DFT results

We ran LDA on h-boron nitride (P6₃/mmc) (remark: doubtful) and found that its directionally averaged hole effective mass (harmonic mean) is 0.916 mₑ. We ran CHGNet 0.3.0 (machine-learned potential) on B2 RuV and found that its bulk modulus K is 186 GPa. When SnSiO4 (P21/c) (at 8 GPa) is calculated with rigid-ion Morse (force field), the V/N is 9.8 Å^3/atom. When trigonal C4 Hf1 Si3 (P3m1) (6 GPa) is calculated with GFN1-xTB (tight binding), the calculated direct band gap is 1.355 eV. We ran PET-MAD-S 1.6 (machine-learned potential) on rhombohedral C3 Tl4 (R3̄m) (remark: without LO-TO splitting) and found that its maximum zone-center phonon frequency (no LO-TO splitting) is 460 cm^-1. We ran r2SCAN on LiGeVO4 (Cmcm) and found that its magnetic moment is 0.00 μ_B/atom. When NbRu (P4/mmm) is calculated with PBEsol, the mean density of states in a window of roughly ±0.2 eV centred on EF is 1.159 states/eV per atom and the Fermi velocity averaged over the Fermi surface is 4.659 10⁵ m/s. When Sc3In2AlN6 (C2/m) (+3% biaxial strain in the (001) plane, other dimensions held) is calculated with PBE, the mean NN distance is 2.217 Å, the d_min(In–first shell) is 2.322 Å and the largest In–ligand distance in the first coordination shell is 2.410 Å. When CoFePt2Ni4 (Pmmm) is calculated with PBE, the magnetic moment is 1.02 μ_B/atom. We ran PBE on rhombohedral Fe2 O6 Pb1 Zr1 (R3) and found that its ΔEf is -1.80 eV per atom. When monoclinic ordered PbSn₂S₀.₅Se₂.₅ (Cm) is calculated with PW91 (remark: doubtful: it includes the strain energy of another functional's geometry), the ΔEf is -0.53 eV per atom. We ran LAK on a sheet of ZrTiSnSe6 and found that its calculated direct band gap is 0.912 eV. When orthorhombic carbon (Fmmm) (uniaxial strain ε = +2% along [100]) is calculated with LDA, the V/N is 8.5 Å^3/atom. In experiments on unstrained C (Fmmm), the volume is 8.74 Å³/atom (diffraction). We ran PET-OMat-S (machine-learned potential) on cubic Ir1 Mo1 Si1 (F4̄3m) and found that its lowest zone-center optical phonon frequency (negative if imaginary) is 235.8 cm^-1. When rhombohedral Cu4 Ni3 O8 V1 (R3̄m) is calculated with PBE+U, the ΔEf is -1.10 eV per atom. When MgZn2O3 (P-3m1) (+4.5% biaxial strain in the (0001) plane) is calculated with GW (G0W0 from PBE), the calculated band gap Eg is 2.91 eV. When MgZn2O3 (alloy, P63mc) is measured, the band gap is 3.99 eV (film, optical transmission). We ran PBEsol on an isolated sheet of H1 P1 Se3 Sn1 and found that its electron affinity χ is 3.90 eV. We ran PBEsol on monoclinic Ce3 O8 Zr1 (C2/m) (10 GPa) (remark: without LO-TO splitting) and found that its maximum zone-center phonon frequency (no LO-TO splitting) is 610 cm^-1. When lanarkite (Pb₂SO₅) (uniaxial strain ε = -1% along [010]) is calculated with PBE, the largest Pb–ligand distance in the first coordination shell is 2.798 Å and the mean transverse strain ε_trans is 0.216 %. We ran GW (G0W0 from PBE) on trigonal S1 Se1 Si1 (P3m1) (+2.25% shear deformation between [11̄00] and [0001]) and found that its calculated band gap Eg is 1.42 eV. When monoclinic zirconium silicate (P2/c) (8 GPa) is calculated with PBE, the electron effective mass m* is 1.55 mₑ. We ran PBEsol on hexagonal strontium titanate (P6₃/mmc) (uniaxial strain ε = +1% along [11̄00]) and found that its electron effective mass m* is 0.66 mₑ. In the lab, SrTiO3 (Pm-3m) shows an electron mass of 1.5 mₑ (a cyclotron mass, at a low temperature, by quantum oscillations, on electron-doped single crystals). When orthorhombic Al2 Ca1 In2 (Imm2) (in the BaIn₂Al₂ lattice) is calculated with PBEsol, the mean NN distance is 2.892 Å and the average of the 16 shortest interatomic distances from the Ca site is 3.673 Å. When rhombohedral ordered In₀.₄Ga₀.₂Al₀.₄N (R3m) is calculated with r2SCAN, the calculated direct band gap is 1.136 eV. When Li6MgF8 (Fm-3m) is calculated with PET-MAD-S 1.6 (machine-learned potential), the V/N is 9.0 Å^3/atom. When trigonal ordered In₀.₆₂₅Ga₀.₃₇₅Se (P3m1) is calculated with r2SCAN, the calculated direct band gap is 0.795 eV. When tetragonal ordered Zr₀.₅Ti₀.₅S₂ (I4̄m2) is calculated with revPBE (remark: doubtful), the mean density of states in a window of roughly ±0.2 eV centred on EF is 0.082 states/eV per atom. When Mg4SnSiO8 (P3m1) is calculated with HSE06@PBE, the calculated direct band gap is 4.738 eV. When orthorhombic O6 Pb2 Sn1 Zr1 (Amm2) (-0.75% biaxial strain parallel to (100)) is calculated with PBEsol, the electron effective mass m* is 0.32 mₑ. We ran PBEsol on monoclinic Pt3 Si4 W1 (Pm) and found that its mean density of states in a window of roughly ±0.2 eV centred on EF is 0.424 states/eV per atom. When GeSi3O8 (C2/m) is calculated with PBEsol, the lattice constant a is 8.516 Å, the unit-cell edge length b is 5.493 Å, the length of lattice vector c is 4.270 Å, the ρ_calc is 4.737 g/cm^3, the mean NN distance is 1.786 Å and the lattice parameter β (conventional cell) is 90.40 °. When tetragonal Sb1 Se5 Ta1 (I4mm) is calculated with PBE, the mean density of states in a window of roughly ±0.2 eV centred on EF is 0.488 states/eV per atom.